Calculated properties

Ti3Ni4 [R-3] | r2SCAN | lattice constant a (hexagonal axes) 11.158 Å | lattice constant c (hexagonal axes) 5.005 Å
wz-AlN with a cation-site Cr concentration of 4.17%, fully relaxed Al46Cr2N48 supercell, one special quasi-random structure | HSE06 (remark: not checked against measurements) | lattice constant a 3.116 Å | lattice constant c 4.961 Å
hexagonal Mg3Hg [P63/mmc, no. 194] | r2SCAN | lattice constant a 4.817 Å | lattice constant c 8.607 Å [observed: a = 4.868, c = 8.656 Å (Na3As type)]
C15 LaPt2 [Fd-3m] | r2SCAN | lattice constant a 7.822 Å [observed: a = 7.776 Å (C15)]
wurtzite AlN with Ca on 16.7% of the cation sites and Si on 16.7% of the cation sites, (0001) film at -3% biaxial strain, one quasi-random Al32Ca8Si8N48 cell | LDA (remark: not checked against measurements) | lattice constant a 3.067 Å | lattice constant c 5.143 Å
zincblende Al0.75Sc0.25N doped with O on 12.5% of anion sites and compensated by vacancies on 4.17% of cation sites, fully relaxed Al34Sc12N42O6 supercell, one special quasi-random structure | PBEsol (remark: not checked against measurements) | lattice constant a 4.492 Å
polar orthorhombic (Pca21) Hf0.5Zr0.5O2 with Mg on 3.12% of the cation sites and W on 3.12% of the cation sites, stress-free, one quasi-random Hf15Zr15MgWO64 cell | r2SCAN (remark: not checked against measurements) | lattice constant a 5.264 Å | lattice constant b 5.042 Å | lattice constant c 5.073 Å
cubic Li3Pd [Fm-3m, no. 225] | RPBE | lattice constant a 6.273 Å [observed: a = 6.187 Å (diffraction)]
rutile TiO2 with 2 Sc for Ti and 1 O vacancy in 8 formula units, lowest arrangement found, (110) film at +2% biaxial strain, space group Imm2, the ideal rutile cell's axes a ≤ b | LDA (remark: not checked against measurements; for one orientation of the dopants) | lattice constant a 4.611 Å | lattice constant b 4.611 Å | lattice constant c 3.085 Å | volume per formula unit 32.78 Å³ | largest deviation of a cell angle from 90° 1.4 degrees
wurtzite Zn0.750Mg0.250O, 180° domain wall, (10-10) wall plane, IDB* zigzag inversion boundary, a single random decoration of 216 lattice sites | r2SCAN+rVV10 | lattice constant a (of a single domain) 3.235 Å | lattice constant c (of a single domain) 5.170 Å
Pca2₁ HfO2 with 3.12% Ba on cation sites, compensated by vacancies on 1.56% of O sites, (111) film, equibiaxial strain -1%, one SQS realization, cell contents Hf31BaO63 | PBEsol (remark: not checked against measurements) | lattice constant a 5.226 Å | lattice constant b 5.002 Å | lattice constant c 5.048 Å
wurtzite AlN with 16.7% Zn and 16.7% Zr on the cation sublattice, (0001) film, equibiaxial strain -1%, one SQS realization, cell contents Al32Zn8Zr8N48 | PBEsol (remark: not checked against measurements) | lattice constant a 3.193 Å | lattice constant c 5.105 Å